A (311)-oriented surface of cubic sodium telluride (Na2Te) (Fm-3m) (film thickness 8.7 Å) was studied in rSCAN, where its electron affinity equals 2.40 eV.
Within hybrid DFT (HSE06), Bi2Sb2Se3Te3 (Cm) is found to have a calculated max. energy gap near E_F of 0.543 eV and a calculated HOMO-LUMO gap of 0.543 eV.
Within DFT (PBE), NiCO3 (R-3c) (remark: not the ground state) is found to have a volume of 9.2 Å3/atom. In experiments on it, the volume is 9.05 Å³/atom (diffraction).
Within DFT (PBEsol), C_{B} in orthorhombic molybdenum tetraboride (MoB4) (Immm) (substitution level 1/20) is found to have a cell length a of 2.945 Å, a b of 4.927 Å, a unit-cell edge length c of 5.733 Å, a doped-site bond distance d_avg, averaged over the 4 nearest neighbours of 1.819 Å and a relative change in volume per atom of -0.732 %.
Within MACE-MPA-0 (machine-learned potential), Ta6C2N (P312) is found to have a formation energy per atom of -0.68 eV atom⁻¹.
rhombohedral PtCoSi4 (11-20) (R-3m) (film thickness 3.9 Å) was studied in DFT (PBE), where its work function equals 4.81 eV.
Within HSE06@PBE, an isolated sheet of orthorhombic Ge4SSe3 (Pmc2_1) (2L) is found to have a calculated bandgap of 1.59 eV. In the lab, GeS0.25Se0.75 (alloy, Pnma) shows a band gap of 1.27 eV (nanostructure, diffuse reflectance).
V_{O}^{0} in cuprite-type silver oxide (48 atoms/cell) was studied in hybrid DFT (HSE06), where its calculated max. energy gap near E_F equals 1.796 eV and its calculated HOMO-LUMO gap equals 1.796 eV. Measurements on undoped Ag2O (Pn-3m) find a band gap of 1.4 eV.
Within DFT-LDA, Zn substituting for Ga (site 7 of 8) in Ga8Se5S3 (P3m1) (1 in 24) (remark: doubtful) is found to have a total magnetic moment per cell of 0.000 Bohr magnetons and a highest spin magnetic moment among all atomic sites of 0.000 Bohr magnetons.
monoclinic IrPtSi2 (010) (P2_1/m) (film thickness 5.3 Å) was studied in PW91, where its surface energy σ equals 1.91 J/m2.
Within DFT (PBEsol), rhombohedral Ge3Sn2SiN8 (R-3m) is found to have a volume of 10.9 Å3/atom.
rhombohedral Mg2Hg2S3Se (11-20) (R3m) (film thickness 10.5 Å) was studied in PBE+D3(BJ), where its ionization energy equals 5.89 eV.
B19 MoIr (100) (Pmma) (film thickness 8.9 Å) was studied in r2SCAN+rVV10, where its electronic density of states near the Fermi level (within about 0.2 eV) equals 0.837 states/eV per atom.
monoclinic Cd3In2SnO8 (Cm) was studied in MACE-MPA-0 (machine-learned potential), where its Debye characteristic temperature from elastic data equals 298.1 K.
Within DFT (PBE), rhombohedral SnSiGe2 (11-20) (R3m) (8.2 Å thick hydrogen-passivated film) is found to have an ionization energy of 4.54 eV.
A neutral Mn-on-Sn antisite in ilmenite-type MnSnO3 (R-3) (40-atom cell) was studied in DFT (PBE), where its total magnetic moment per cell equals 3.002 Bohr magnetons and its highest spin magnetic moment among all atomic sites equals 4.446 Bohr magnetons.